When PuPt5 (R3m, #160) is calculated with r2SCAN meta-GGA, the net magnetic moment μ is 0.00 Bohr magnetons per atom.
We ran HSE06 hybrid DFT on Gd4SnPTe2 (P2/m, #10) and found that its net magnetic moment μ is 3.54 Bohr magnetons per atom.
We ran DFT (PBEsol) on LiCe2RuO6 (C2/m) and found that its net magnetic moment μ is 0.10 Bohr magnetons per atom.
We ran optB86b-vdW on Fe2PdPtTe8 (C2/m, #12) and found that its net magnetic moment μ is 0.13 Bohr magnetons per atom.
When MnSe5F (P1, #1) is calculated with HSE06 hybrid DFT, the net magnetic moment μ is 0.71 Bohr magnetons per atom.
When NpCuAsO (P4/nmm) is calculated with PBEsol+SOC, the net magnetic moment μ is 0.68 Bohr magnetons per atom.
When NiCu5Al4 (P3m1, #156) is calculated with r2SCAN meta-GGA, the net magnetic moment μ is 0.06 Bohr magnetons per atom.
We ran PBE+U on Rb2Co2O3F2 (Cm, #8) and found that its net magnetic moment μ is 0.00 Bohr magnetons per atom.
We ran r2SCAN meta-GGA on FePt3Ni8 (P2/m) and found that its net magnetic moment μ is 0.87 Bohr magnetons per atom.
We ran r2SCAN meta-GGA on BaSmPt4 (F-43m, #216) and found that its net magnetic moment μ is 0.98 Bohr magnetons per atom.
When Ru4CoAu4 (I4/mmm, #139) (-3.6% biaxial strain in the (100) plane, other dimensions held) is calculated with DFT (PBEsol), the net magnetic moment μ is 0.33 Bohr magnetons per atom.
When Li2SrCrO4 (I-42m, #121) is calculated with r2SCAN+SOC, the net magnetic moment μ is 0.25 Bohr magnetons per atom.
When NbFeBC (P4/nmm, #129) is calculated with HSE06 hybrid DFT, the net magnetic moment μ is 0.54 Bohr magnetons per atom.
We ran DFT (PBEsol) on RuFe2ZnC (P4/mmm, #123) (+2.4% uniaxial strain along [001]) and found that its net magnetic moment μ is 0.77 Bohr magnetons per atom.
We ran BEEF-vdW on Ti5Pb4 (I4/mmm) and found that its net magnetic moment μ is 0.08 Bohr magnetons per atom.
We ran DFT (PBEsol) on Zr3Cr2C2N3 (R3m, #160) and found that its net magnetic moment μ is 0.41 Bohr magnetons per atom.
We ran DFT (PBEsol) on Pd2Fe2Co3 (R3m) and found that its net magnetic moment μ is 1.57 Bohr magnetons per atom.
When CrGeF4 (C2/c, #15) (at 3 GPa) is calculated with HISS, the net magnetic moment μ is 0.67 Bohr magnetons per atom.
When Pt12Ni2Ru (I4/m, #87) is calculated with r2SCAN meta-GGA, the net magnetic moment μ is 0.42 Bohr magnetons per atom.
When CsInVCl6 (P312) (spins up-down-up-down) is calculated with LDA+U, the net magnetic moment μ is 0.00 Bohr magnetons per atom.
When Ba2LaRuO6 (R-3, #148) (+1.6% uniaxial strain along [1-100], other dimensions held) is calculated with vdW-DF2, the net magnetic moment μ is 0.30 Bohr magnetons per atom.
When ZrMnPt2 (I-4m2, #119) (spins parallel) is calculated with r2SCAN-L, the net magnetic moment μ is 0.93 Bohr magnetons per atom.
We ran TASK on NaMnPO5 (P-1, #2) (+4.5% shear strain between [001] and [010]) and found that its net magnetic moment μ is 0.00 Bohr magnetons per atom.
We ran PBE+U on AgCoTiO4 (Pnma) and found that its net magnetic moment μ is 0.00 Bohr magnetons per atom.
When BaVMnP2 (I-4m2, #119) is calculated with rVV10 (remark: doubtful), the net magnetic moment μ is 0.31 Bohr magnetons per atom.
We ran revTPSS on NbFe2 (Fd-3m) and found that its net magnetic moment μ is 0.95 Bohr magnetons per atom.
We ran r2SCAN+rVV10 on B2 cobalt monosilicide (-4.5% biaxial strain in the (001) plane, other dimensions held) and found that its net magnetic moment μ is 0.33 Bohr magnetons per atom.
We ran DFT (PBEsol) on IrCo5Ag2 (Amm2, #38) (+1% uniaxial strain along [001]) and found that its net magnetic moment μ is 1.22 Bohr magnetons per atom.
We ran rSCAN on Heusler TiCo2Sn (-1.5% biaxial strain in the (110) plane) and found that its net magnetic moment μ is 0.50 Bohr magnetons per atom. In the lab, TiCo2Sn (Fm-3m) shows a net moment of 0.492 μB/atom (at 5 K, by SQUID magnetometry, on a polycrystal).
We ran r2SCAN meta-GGA on Fe4CoPd3B4 (Amm2, #38) (on the lattice of Fe4CoNi3B4) and found that its net magnetic moment μ is 0.90 Bohr magnetons per atom.
We ran HSE06 hybrid DFT on ZrTa2Fe3 (P4/mmm, #123) and found that its net magnetic moment μ is 0.63 Bohr magnetons per atom.
When molybdenum diphosphide (MoP2) (Pa-3, #205) is calculated with PBEsol+SOC, the net magnetic moment μ is 0.67 Bohr magnetons per atom.